Simulation summary

Cu7Ag (C2/m)
functional: r2SCAN
average volume per atom: 12.2 Å^3/atom

NaCoGaF6 (P-31c)
functional: r²SCAN+U
total magnetic moment per atom: 0.33 μ_B/atom

SrYAuSe3 (C2/m)
functional: r²SCAN+SOC
valence-band spin splitting: 0.00 meV
valence-band linear Rashba/Dresselhaus spin-splitting coefficient: 0.00 eV Å
conduction-band spin splitting: 0.00 meV
CB spin-splitting coefficient α: 0.00 eV Å

schuetteite (mercuric subsulfate) (P3_1)
functional: r2SCAN
elastic tensor component C11: 136 GPa
elastic tensor component C12: 95.2 GPa
elastic tensor component C13: 30.9 GPa
elastic tensor component C33: 45.3 GPa
elastic tensor component C44: 8.3 GPa
elastic tensor component C14: 0.7 GPa

Ba2CrHfO6 (I4/mmm)
functional: r²SCAN+U
Ba 5p orbital occupancy per atom: 5.9
occupied Ba 5p band center relative to the valence band maximum: -10.48 eV
Cr 3d orbital occupancy per atom: 3.9
occupied Cr 3d band center relative to the valence band maximum: -2.96 eV
Hf 5d orbital occupancy per atom: 1.9
occupied Hf 5d band center relative to the valence band maximum: -3.23 eV

BaPd3Te2 (C2/m)
functional: r2SCAN
average volume per atom: 24.5 Å^3/atom

PdPt9Cu2 (P4/mmm)
functional: r2SCAN
incompressibility: 248 GPa

Tl3Cd2SnF9 (P-3m1), 119Sn Mössbauer resonance
functional: r2SCAN
Sn isomer shift δ (vs. CaSnO3 or SnO2): 4.36 mm/s
Sn Mössbauer ΔE_Q: 0.35 mm/s
main component V_zz of the EFG tensor at Sn: -4.19 ×10²¹ V/m²
tin electric field gradient (EFG) asymmetry parameter: 0.00

Cs2Ca2BiSb (P4mm)
functional: r²SCAN+rVV10
density of states effective mass for electrons: 0.22 m0
N_C (300 K): 2.7e+18 cm⁻³
energy difference between the first and second conduction bands: 0.08 eV
m_h: 3.7 m0
DOS effective mass m*_DOS (holes): 9.2 m0
N_v at room temperature: 7e+20 cm⁻³

La6Mg23As (Fm-3m)
functional: r2SCAN
elastic tensor component C11: 58.8 GPa
elastic tensor component C12: 31.5 GPa
elastic tensor component C44: 31.8 GPa

CoAl3 (Pnma)
functional: r2SCAN
elastic tensor component C11: 245 GPa
elastic tensor component C12: 52.9 GPa
elastic tensor component C13: 124 GPa
elastic tensor component C22: 260 GPa
elastic tensor component C23: 99.3 GPa
elastic tensor component C33: 129 GPa

Cs2RuO3 (P-62c)
functional: r²SCAN+rVV10
absolute value of the nuclear quadrupole coupling constant of oxygen: 2.35 MHz
highest pure quadrupole resonance frequency of oxygen: 0.691 MHz

Ni2CrSnO6 (R3)
functional: r²SCAN+U
Ni 3d PDOS at E_F (states/eV/Ni atom): 0.30
Cr 3d PDOS at E_F (states/eV/Cr atom): 0.75
Sn 5s PDOS at E_F (states/eV/Sn atom): 0.009
Sn 5p PDOS at E_F (states/eV/Sn atom): 0.019
O 2p PDOS at E_F (states/eV/O atom): 0.33

Sr2Ni3AgAs4 (P-4m2)
functional: r2SCAN
main component V_zz of the EFG tensor at Sr: 1.03 ×10²¹ V/m²
strontium electric field gradient (EFG) asymmetry parameter: 0.65
absolute value of the nuclear quadrupole coupling constant of strontium: 7.58 MHz
highest pure quadrupole resonance frequency of strontium: 1.22 MHz
main component V_zz of the EFG tensor at Ag: 0.62 ×10²¹ V/m²
silver electric field gradient (EFG) asymmetry parameter: 0.00

RuRh6Ga (P4/mmm)
functional: r2SCAN
shear modulus: 139 GPa
tensile modulus: 356 GPa
transverse contraction ratio: 0.28
mass density: 11.9 g/cm^3
hydrostatic bulk modulus: 265 GPa
universal anisotropy index (5G_V/G_R + K_V/K_R − 6): 0.23

V4Zn (I4/mmm)
functional: r2SCAN
reflectivity at 450 nm: 49 %
reflectivity at 550 nm: 55 %
reflectivity at 633 nm: 56 %
reflectivity at 650 nm: 58 %

ScTa5C6 (C2/m)
functional: r2SCAN
shear modulus: 229 GPa
tensile modulus: 551 GPa
transverse contraction ratio: 0.21
mass density: 12.6 g/cm^3
hydrostatic bulk modulus: 312 GPa
universal anisotropy index (5G_V/G_R + K_V/K_R − 6): 0.14

Pd4GaBi5 (C2/m)
functional: r2SCAN
computed VBM–CBM gap: 0.00 eV

CaMnCl4 (P2/m)
functional: HSE06
maximum absolute local magnetic moment on Mn (atomic-sphere integration): 4.52 μB

La2AgCuO2S2 (P-4m2)
functional: r2SCAN
main component V_zz of the EFG tensor at Cu: -0.013 ×10²¹ V/m²
copper electric field gradient (EFG) asymmetry parameter: 0.00
absolute value of the nuclear quadrupole coupling constant of copper: 0.070 MHz
highest pure quadrupole resonance frequency of copper: 0.035 MHz
main component V_zz of the EFG tensor at S: 1.38 ×10²¹ V/m²
sulfur electric field gradient (EFG) asymmetry parameter: 0.58

Cs2Pd3US6 (Fmmm)
functional: r²SCAN+rVV10
mean net atomic charge of Cs from Bader analysis: 0.83 e
mean net atomic charge of Pd from Bader analysis: 0.28 e
mean net atomic charge of U from Bader analysis: 2.07 e
mean net atomic charge of S from Bader analysis: -0.76 e

BiZnF5 (C2/c)
functional: r2SCAN
effective hole mass m_h along the reciprocal axis a*: 0.85 m0
hole effective mass along [010]: 1.7 m0
hole mass parallel to the c-axis: 15 m0

MnNiCuZn (F-43m)
functional: r2SCAN
volume-normalised absorption cross-section of a small spherical particle in water over 400–700 nm: 23 μm²/μm³
volume-normalised absorption cross-section of a small spherical particle in water over 700–1350 nm: 5.3 μm²/μm³

ordered RbYTe0.5Se1.5 (P3m1)
functional: r²SCAN+rVV10 shifted to the HSE06 gap
computed absorption onset relative to the band gap: 0.92 eV
threshold energy for direct absorption of 10 per micrometer: 3.10 eV
optical absorption coefficient for vertical transitions at a wavelength of 589 nm: 0.00 per μm
limiting efficiency of a 0.5-micrometre-thick solar cell based on the direct absorption spectrum: 3.5 %

C20H28Br2N8 (P-1)
functional: r²SCAN+rVV10
a-axis hole effective mass: 1.3 m0

Nb6WSn (Pm-3)
functional: r2SCAN
mean net atomic charge of Nb from Bader analysis: 0.38 e
mean net atomic charge of W from Bader analysis: -1.20 e
mean net atomic charge of Sn from Bader analysis: -1.06 e

LaFeO3 (P4mm)
functional: HSE06
computed VBM–CBM gap: 3.71 eV

SrMg9Zn2 (I4_1/amd)
functional: r2SCAN
resistivity–mean free path product along the worst axis: 28.2 ×10⁻¹⁶ Ω m²

Pd2CuAu3 (Cmmm)
functional: r2SCAN
Fermi-level DOS including spin-orbit effects: 0.37 per eV per atom

LaMgPtAu (R3m)
functional: r2SCAN
reflectivity at 450 nm: 36 %
reflectivity at 550 nm: 55 %
reflectivity at 633 nm: 55 %
reflectivity at 650 nm: 54 %

NiPt (Cmmm)
functional: r2SCAN
formation energy: -0.03 eV atom⁻¹
experiment: NiPt (P4/mmm): formation enthalpy -0.096 eV/atom (298 K, calorimetry)

Ti5Ru4Au (P4/mmm)
functional: r2SCAN
real dielectric function ε_1(633 nm): 16
imaginary part of the dielectric function at 633 nm: 29